BaMn2(PO4)2 in R-3 was studied in r2SCAN+U, where its largest atomic moment equals 4.22 μB, its magnetisation equals 0.00 T and its lead of parallel spins over the best other order equals -77 meV per magnetic atom. alpha-Al2O3 in R-3c was studied in r2SCAN, Reuss's bound at 300 K, where its Reuss bulk modulus at 300 K by r2SCAN equals 246.8 GPa. Experimentally, it has a bulk modulus of 250 GPa (corundum). MoMgYNaO6 in P2_1, No. 4 was studied in r2SCAN, where its net magnetic moment equals 0.00 μB per atom. Within r2SCAN, the (111) facet of yttrium scandium sulfide (YSc2S4) in Cmmm, No. 65 is found to have a surface energy of 0.64 J/m². iron nickel phosphide (Fe3NiP2) in Pmc2_1, No. 26 was studied in r2SCAN, where its volume equals 10.9 Å³ per atom. Within r2SCAN, the (10-10) facet of Y-Co-Bi compound Y6CoBi2 in P-62m, No. 189 (treated as non-magnetic) is found to have a work function of 3.07 eV. HfNF in P21/c was studied in Boltzmann equation in the hybrid HSE06, where its share of the lattice thermal conductivity that is tunnelling between modes at 300 K by the Boltzmann equation in HSE06 equals 10.52 %, its ratio of the best direction's lattice thermal conductivity to the worst's at 300 K by the Boltzmann equation in HSE06 equals 2.63, its lattice thermal conductivity in its worst direction at 300 K by the Boltzmann equation in HSE06 equals 2.42 W/(m K), its mean width of the phonons, as a share of their frequency, at 300 K by the Boltzmann equation in HSE06 equals 3.44 % and its mean lattice thermal conductivity in HSE06 at 300 K equals 4.62 W/(m K). The (201) facet of technetium silicide (Tc5Si) in C2/m, No. 12 was studied in r2SCAN, where its work function equals 4.50 eV. Within r2SCAN, the (001) surface of Y2Si3O3N4 in P-421m is found to have a surface energy of 1.88 J/m². InCa2SbO6 in P2_1/c, No. 14 was studied in r2SCAN, where its calculated least direct gap equals 3.27 eV. Experiment gives it a band gap of 4.5 eV (powder, diffuse reflectance). Tm3B5O12 in Pmna, No. 53 was studied in r2SCAN, from the elastic constants, where its longitudinal sound speed of a polycrystal equals 7.41 km/s, its shear sound speed of a polycrystal equals 4.25 km/s and its Debye temperature from the elastic constants equals 672 K. Within r2SCAN, the (131) surface of Mg3Zn2Ga3 in Cmcm is found to have a work function of 4.09 eV. the Hf-Ta-Re compound HfTaRe2 in Fm-3m, No. 225 was studied in r2SCAN, where its width of the hyperbolic range of photon energy equals 0.00 eV, its chroma C* equals 4, its lightness L* equals 73.7, its redness a* equals -1, its yellowness b* equals -4 and its least plasma energy over polarisations equals 6.72 eV. ZnCu2SiTeS3 in Cm, No. 8 was studied in r2SCAN, where its net magnetic moment equals 0.00 μB per atom. Within r2SCANh, niobium molybdenum oxide (Nb2MoO8) in P1, No. 1 (remark: without LO-TO splitting) is found to have a highest zone-center phonon frequency of 978 cm⁻¹. mercury zinc sulfide (Hg2ZnS3) in Cmc2_1, No. 36 was studied in an optimally tuned hybrid (PBE-based, with a spin-orbit correction), where its calculated excess of the least direct gap over the band gap, by the optimally tuned hybrid equals 0.00 eV. Cd4Te3Se in Pmm2, No. 25 was studied in r2SCAN+rVV10, where its density equals 5.74 g/cm³, its energy above competing phases equals 8 meV/atom and its cohesive energy equals 2.50 eV/atom. Ge3TeSe2 in P-3m1, No. 164 was studied in optB86b-vdW, where its formation energy equals -0.18 eV per atom. indium aluminum phosphide (InAl2P3) in Cc, No. 9 was studied in r2SCAN, where its volume equals 22.1 Å³ per atom. The (101) facet of bismuth indium sulfide (BiIn2S4) in Imma, No. 74 was studied in r2SCAN+rVV10, where its surface energy equals 0.27 J/m². Within r2SCAN, Sc4TiN5 in C2/m (spin-orbit: if heavy) is found to have a resistivity at 300 K of a square wire 8 nm wide in r2SCAN, with any correction for spin-orbit coupling of 38.8 μΩ cm. aluminum sulfide (Al3S4) in Fd-3m, No. 227 was studied in anisotropic Eliashberg theory in r2SCAN, where its superconducting temperature by anisotropic Eliashberg theory in r2SCAN, with any correction for spin-orbit coupling equals 0.5 K. Within HSE06, Cs2LiLaB2O6 in Pbcm, No. 57 is found to have a lattice thermal conductivity along a at 300 K by the Boltzmann equation in HSE06 of 0.61 W/(m K), a lattice thermal conductivity along b at 300 K by the Boltzmann equation in HSE06 of 0.76 W/(m K), a lattice thermal conductivity along c at 300 K by the Boltzmann equation in HSE06 of 1.02 W/(m K), a free path beyond which half of the heat is carried at 300 K by the Boltzmann equation in HSE06 of 3.5 nm, a mean lattice thermal conductivity with one isotope of each element at 300 K by the Boltzmann equation in HSE06 of 0.81 W/(m K) and a share of the heat-carrying phonons' scattering that is by four-phonon collisions at 300 K by the Boltzmann equation in HSE06 of 20.6 %. Within strained cells' stresses (r2SCAN), zirconium tin selenide (ZrSnSe4) in Imm2, No. 44 is found to have a longitudinal modulus, as AMSET was given it of 38 GPa. Within r2SCAN+rVV10, with independent particles, the Rb-Tl-Bi compound Rb3Tl7Bi4 in C2/m, No. 12 is found to have a film's extinction coefficient k at 248 nm of 2.06 and a film's refractive index n at 248 nm of 0.95. wolframite-type TaInO4 was studied in r2SCAN, where its lattice thermal conductivity in its best direction at 300 K by the Boltzmann equation in r2SCAN equals 16.01 W/(m K). Within r2SCAN, the (10-10) surface of BaErAl3SiO3N4 in P63mc is found to have a surface energy of 1.92 J/m². Within vdW-DF-cx, Zr6CN3 in R3, No. 146 is found to have a formation energy of -1.39 eV per atom. Within r2SCAN, titanium gallium oxide (Ti6Ga2O) in Fm-3m, No. 225 is found to have a formation energy of -0.95 eV per atom. Within a calculation of effective masses (r2SCAN on HSE06's structure, without spin-orbit coupling), calcium bismuth oxide (Ca4Bi2O) in I4/mmm, No. 139 is found to have an electron mass in the lightest direction of 0.20 mₑ, an electron mass in the heaviest direction of 1.09 mₑ, a density-of-states mass of the electrons of 0.33 mₑ, an electrons' distance to the next band at their edge of 0.38 eV, an electrons' least distance to the next band, among the states near their edge of 0.35 eV and a distance from the electrons' edge to the other spin's of 0.00 eV. Th3AsN3 in R-3, No. 148 was studied in r2SCAN, where its static dielectric constant equals 22.5. titanium tin oxide (Ti3SnO8) in Immm, No. 71 was studied in r2SCAN, where its formation energy equals -2.92 eV per atom.